Simulation summary

formula  symmetry  case  functional  remark  result  observed
trigonal Ge5Si7  P3m1  -  SevenNet-l3i5 (machine-learned potential)  -  elastic modulus C44 37.87 GPa; ν_H 0.286; empirically estimated Vickers hardness 6.194 GPa; polycrystalline longitudinal sound velocity 6.187 km s⁻¹; speed of sound (shear waves, polycrystal) 3.389 km s⁻¹; Debye temperature derived from elastic moduli 403.4 K  -
tetragonal Ba2NbO6Ru  P4/mmm  -  SevenNet-l3i5 (machine-learned potential)  -  elastic modulus C44 68.64 GPa; ν_H 0.297; polycrystalline longitudinal sound velocity 6.171 km s⁻¹; speed of sound (shear waves, polycrystal) 3.317 km s⁻¹; Debye temperature derived from elastic moduli 458.8 K  -
ilmenite MgO3Ti  -  using the MgGeO3 cell parameters  rigid-ion Morse (force field)  -  elastic modulus C44 79.85 GPa; ν_H 0.310; polycrystalline longitudinal sound velocity 9.392 km s⁻¹; speed of sound (shear waves, polycrystal) 4.929 km s⁻¹; Debye temperature derived from elastic moduli 763.8 K  unstrained MgO3Ti (R-3): Debye temperature = 687 K (from elastic constants, from the density and sound velocities measured by Liebermann); unstrained MgO3Ti (ilmenite structure, R-3): longitudinal speed of sound = 8.38 km/s (polycrystal), transverse speed of sound = 4.49 km/s (polycrystal)
tetragonal SrTe2  I4/mcm  -  SevenNet-0 (machine-learned potential)  -  elastic modulus C44 13.06 GPa; ν_H 0.376; polycrystalline longitudinal sound velocity 2.926 km s⁻¹; speed of sound (shear waves, polycrystal) 1.304 km s⁻¹; Debye temperature derived from elastic moduli 133.2 K  -
face-centered cubic Au  -  -  LAK  -  elastic modulus C44 15.98 GPa; ν_H 0.444; polycrystalline longitudinal sound velocity 2.613 km s⁻¹; speed of sound (shear waves, polycrystal) 0.832 km s⁻¹; Debye temperature derived from elastic moduli 105.2 K  C44 = 42 GPa (cubic, single crystal, 296.5 K), Poisson's ratio = 0.42, longitudinal speed of sound = 3240 m/s (293 K, hard drawn), transverse speed of sound = 1200 m/s (293 K, hard drawn), Debye temperature = 170 K (3-layer polytype, calorimetric, Debye curve fitted where Cm = half of 3R)
Pd2AlSi2  P-3m1  -  MACE-MPA-0 (machine-learned potential)  -  elastic modulus C44 20.99 GPa; ν_H 0.434; polycrystalline longitudinal sound velocity 4.841 km s⁻¹; speed of sound (shear waves, polycrystal) 1.650 km s⁻¹; Debye temperature derived from elastic moduli 223.4 K  -
trigonal Al2LaO6Y  P-3m1  -  MACE-MPA-0+D3(BJ) (machine-learned potential)  -  elastic modulus C44 117.4 GPa  -
trigonal CoMgO2  P3m1  -  PBE  not the ground state  elastic modulus C44 34.00 GPa; maximum atom-resolved spin moment 2.525 μ_B  -
Zr5Al2C3  R-3m  -  PET-OMat-S (machine-learned potential)  -  elastic modulus C44 86.95 GPa; ν_H 0.212; polycrystalline longitudinal sound velocity 6.803 km s⁻¹; speed of sound (shear waves, polycrystal) 4.112 km s⁻¹; Debye temperature derived from elastic moduli 530.9 K  -
rhombohedral Al2Cd3O6  R3m  -  SevenNet-0 (machine-learned potential)  -  elastic modulus C44 19.12 GPa  -
trigonal CdO3Zn2  P3m1  -  PBEsol  doubtful  elastic modulus C44 21.36 GPa; ν_H 0.395; polycrystalline longitudinal sound velocity 5.146 km s⁻¹; speed of sound (shear waves, polycrystal) 2.145 km s⁻¹; Debye temperature derived from elastic moduli 306.6 K  -
wurtzite InN  -  -  PBE  -  elastic modulus C44 47.41 GPa; ν_H 0.311; empirically estimated Vickers hardness 8.099 GPa; polycrystalline longitudinal sound velocity 5.404 km s⁻¹; speed of sound (shear waves, polycrystal) 2.829 km s⁻¹; Debye temperature derived from elastic moduli 374.2 K  nanoindentation hardness = 8.8 GPa (295 K, nanoindentation on the basal faces), Debye temperature = 660 K (298 K); InN (P63mc): C44 = 55 GPa (film, grazing-incidence inelastic x-ray scattering)
tetragonal InN4Sc2Y  I-4m2  -  PET-OMat-S (machine-learned potential)  -  elastic modulus C44 125.0 GPa; ν_H 0.224; polycrystalline longitudinal sound velocity 7.455 km s⁻¹; speed of sound (shear waves, polycrystal) 4.444 km s⁻¹; Debye temperature derived from elastic moduli 626.7 K  -
CdHgSe2  P-4m2  -  PBE  doubtful  elastic modulus C44 19.76 GPa; ν_H 0.363; polycrystalline longitudinal sound velocity 3.082 km s⁻¹; speed of sound (shear waves, polycrystal) 1.429 km s⁻¹; Debye temperature derived from elastic moduli 153.6 K  -
trigonal PtS2  P-3m1  -  PBE+D3(BJ)  -  elastic modulus C44 49.11 GPa  -
tetragonal Cu2GeMgTe4  I-4  -  PET-OMat-S (machine-learned potential)  -  elastic modulus C44 25.05 GPa; ν_H 0.320; polycrystalline longitudinal sound velocity 3.654 km s⁻¹; speed of sound (shear waves, polycrystal) 1.881 km s⁻¹; Debye temperature derived from elastic moduli 203.6 K  -
tetragonal NbO6Sr2Ti  P4/mmm  -  SevenNet-l3i5 (machine-learned potential)  -  elastic modulus C44 67.24 GPa  -
wurtzite AlN  P63mc  -  MACE-MPA-0 (machine-learned potential)  -  elastic modulus C44 101.3 GPa  C44 = 124.6 GPa (single crystal, ultrasonic pulse-echo)
trigonal C5Si7  P3m1  -  MACE-MPA-0 (machine-learned potential)  -  elastic modulus C44 78.45 GPa; ν_H 0.226; polycrystalline longitudinal sound velocity 9.311 km s⁻¹; speed of sound (shear waves, polycrystal) 5.539 km s⁻¹; Debye temperature derived from elastic moduli 801.3 K  -
trigonal InN2Sc  P3m1  -  MACE-MPA-0 (machine-learned potential)  -  elastic modulus C44 42.96 GPa; ν_H 0.322; polycrystalline longitudinal sound velocity 5.760 km s⁻¹; speed of sound (shear waves, polycrystal) 2.953 km s⁻¹; Debye temperature derived from elastic moduli 397.2 K  -
trigonal CdHgS3Zn  P3m1  -  PET-MAD-S 1.6 (machine-learned potential)  -  elastic modulus C44 16.16 GPa; ν_H 0.365; polycrystalline longitudinal sound velocity 3.935 km s⁻¹; speed of sound (shear waves, polycrystal) 1.813 km s⁻¹; Debye temperature derived from elastic moduli 212.1 K  -
tetragonal EuNaTl2  P4/mmm  -  SevenNet-l3i5 (machine-learned potential)  -  elastic modulus C44 10.06 GPa; ν_H 0.333; polycrystalline longitudinal sound velocity 2.075 km s⁻¹; speed of sound (shear waves, polycrystal) 1.038 km s⁻¹; Debye temperature derived from elastic moduli 111.7 K  -
LiCoSc2  Fm-3m  -  WC  -  elastic modulus C44 20.93 GPa; ν_H 0.342; polycrystalline longitudinal sound velocity 5.454 km s⁻¹; speed of sound (shear waves, polycrystal) 2.675 km s⁻¹; Debye temperature derived from elastic moduli 354.3 K  -
cubic LaSe  Fm-3m  using the LaS cell parameters  LDA  -  elastic modulus C44 9.75 GPa; ν_H 0.359  -